Benchmark for C12H12O4 (C2/m)

Volume. Calculations give 7.902 Å³/atom with DFT (LDA), 8.9 Å³/atom with HSE06+D3(BJ), 8.232 Å³/atom with SCAN+rVV10, 8.59 Å³/atom with r2SCAN+rVV10, 8.544 Å³/atom with r2SCAN+D3(BJ), 8.517 Å³/atom with rVV10, 8.605 Å³/atom with r2SCAN+D4 and 8.493 Å³/atom with optB88-vdW. In the lab it is 9.20 Å³/atom (293 K, diffraction).